First-principles data

Within PET-OMat-S (machine-learned potential), CdGa2S2Se2 [P1] is found to have a volume of 25.4 Å^3/atom. Within DFT (PBEsol), alpha-BaCu2Se2 (+1.2% (001) biaxial strain) is found to have a volume of 21.3 Å^3/atom. Experiment gives unstrained BaCu2Se2 (Pnma) a volume of 21.75 Å³/atom (diffraction). Within hybrid DFT (HSE06), TiRhCoGe [R3m] (-0.8% (0001) biaxial strain) is found to have a theoretical energy band gap of 0.98 eV. TaVSi [P4/nmm] was studied in SevenNet-0 (machine-learned potential), where its B0 equals 193 GPa. Within hybrid DFT (HSE06), SrCaN4 [C2] (remark: doubtful: it includes the strain energy of another functional's geometry) is found to have a heat of formation of -0.32 eV per atom. Within hybrid DFT (HSE06), BaSrPt2Al3 [Cm] (remark: doubtful: it includes the strain energy of another functional's geometry) is found to have a heat of formation of -0.87 eV per atom. Within HSE12s+SOC, RuSb4 [C2221] is found to have a theoretical minimum vertical band gap of 0.871 eV. Sr4PbS5 [I4/mmm] was studied in DFT (LDA), where its theoretical energy band gap equals 1.35 eV. Within hybrid DFT (HSE06), CaIn2SrCl6 [R3] is found to have a volume of 32.8 Å^3/atom. Fe2Pd3Ni3 [Pm] (+1.5% biaxial strain in the (001) plane) was studied in DFT (PBEsol), where its total magnetic moment per atom equals 1.06 Bohr magnetons per atom. Within DFT (PBEsol), K3NaNb4O12 [Im-3m] (remark: doubtful) is found to have a hole effective mass (harmonic mean over directions) of 1.481 m_0. Within WC, NiPt3 [P4/mmm] (remark: not the ground state) is found to have a density of states within about 0.2 eV of the Fermi energy of 1.585 states/eV per atom, a mean Fermi speed of 3.181 10⁵ m/s, a spin polarization ratio near the Fermi energy of -17.35 %, a maximum site-projected spin moment of 0.712 Bohr magnetons and an orbital moment m_orb of the most strongly magnetic element of 0.007 Bohr magnetons. InCuFe2S4 [I-42m] (ε_biax = +1.5% in the (001) plane, all other strains zero) was studied in DFT (PBEsol), where its nearest-neighbor distance averaged over all atoms equals 2.294 Å, its min. Cu–1NN distance equals 2.287 Å and its maximum distance from Cu to its first-shell neighbors equals 2.287 Å. Sc4P3S [Cmmm] (-0.8% (100) biaxial strain) was studied in SevenNet-0 (machine-learned potential), where its strain energy per atom equals 1.159 meV/atom and its average in-plane normal stress (+ tensile, − compressive) equals -1.256 GPa. A15 Ta3Au was studied in PET-MAD-S 1.6 (machine-learned potential), where its B0 equals 171 GPa. Within hybrid DFT (HSE06), YAlGeO5 [Pbam] (ε_biax = +4.5% in the (010) plane, all other strains zero) is found to have a theoretical minimum vertical band gap of 5.303 eV. Within HSE06@PBE, ZrO2 (zirconium(IV) oxide) [Pca21] is found to have a theoretical energy band gap of 5.89 eV. As measured, ZrO2 (phase not stated) has a band gap of 5.7 eV (approximate). Within PET-OMAD-S (machine-learned potential), SrYNaSe3 [Cmcm] is found to have a lowest zone-center optical phonon frequency (negative if imaginary) of 28.58 cm^-1. Within SevenNet-0+D3(BJ) (machine-learned potential), C5BCl2MnO5 [Fdd2] (at 1 GPa) is found to have a volume of 15.7 Å^3/atom. In the lab, C5BCl2MnO5 (Fdd2) at ambient pressure shows a volume of 17.30 Å³/atom (173 K, diffraction). MnGe4Te5 [I4] was studied in DFT (r2SCAN) (remark: not the ground state; without LO-TO splitting), where its highest Γ-point phonon frequency equals 144 cm^-1. Within r2SCAN+D3(BJ), O (oxygen) [C2/m] (under 6 GPa pressure) is found to have an electron band mass of 1.17 m_0. Li7Mn5O12 [P2/m] (-1% (100) biaxial strain) was studied in DFT (r2SCAN), where its theoretical energy band gap equals 0.00 eV. Within hybrid DFT (HSE06), Zn3S2Se [P63mc] (at 2 GPa) is found to have a theoretical energy band gap of 2.90 eV. Na3SeO4F [I4/mcm] was studied in DFT (PBEsol), where its theoretical minimum vertical band gap equals 3.691 eV. RuCo6Ni [P4/mmm] was studied in HSE12s (remark: doubtful: the cell isn't fully relaxed), where its volume equals 12.8 Å^3/atom. Within DFT (PBEsol), UIr [P21/c] ([010] axis strained uniaxially by +1.5%) is found to have a density of states within about 0.4 eV of the Fermi energy of 2.456 states/eV per atom, a spin polarization ratio near the Fermi energy of 42.66 %, a maximum site-projected spin moment of 1.187 Bohr magnetons, a strain energy per atom of 0.730 meV/atom and a uniaxial stress σ (positive in tension) of 0.883 GPa. In the lab, unstrained UIr (P21/c) shows an ordered moment of 0.6 μB (for U). Mg2CdO3 [P2/m] was studied in hybrid DFT (HSE06), where its energy at which optical absorption first reaches 10 per micrometre equals 4.524 eV, its reflectance at 589 nm equals 9.175 %, its real part of the complex refractive index at 589 nm equals 1.869, its k at 589 nm equals 0.000, its real part of the complex refractive index at 193 nm equals 2.096 and its k at 193 nm equals 0.450. SrCaMg2Zn2Ge4 [C222] was studied in DFT (r2SCAN), where its volume equals 21.1 Å^3/atom. Within DFT (PBEsol), MnPd4Pt [C2/m] is found to have a min. Pt–1NN distance of 2.729 Å and a maximum distance from Pt to its first-shell neighbors of 2.742 Å. Within r2SCAN+D3(BJ), Sb4Te3 [R-3m] is found to have a unit-cell edge length a of 4.298 Å, a c of 84.22 Å, a theoretical density of 6.431 g/cm³ and a nearest-neighbor distance averaged over all atoms of 2.999 Å. Experiment gives Sb4Te3 (R-3m) a = 4.275, c = 83.564 Å (293 K, diffraction). TiTa2Ge6 [C222] (uniaxial [001] strain of +2.4%, laterally clamped) was studied in DFT (r2SCAN), where its density of states within about 0.2 eV of the Fermi energy equals 0.268 states/eV per atom and its uniaxial stress σ (positive in tension) equals 8.504 GPa. TaS2 [Pa-3] was studied in MACE-MPA-0 (machine-learned potential) (remark: doubtful: it includes the strain energy of another functional's geometry), where its heat of formation equals -0.58 eV per atom. Measurements on TaS2 (hexagonal) find a formation enthalpy of -354 kJ/mol (298 K).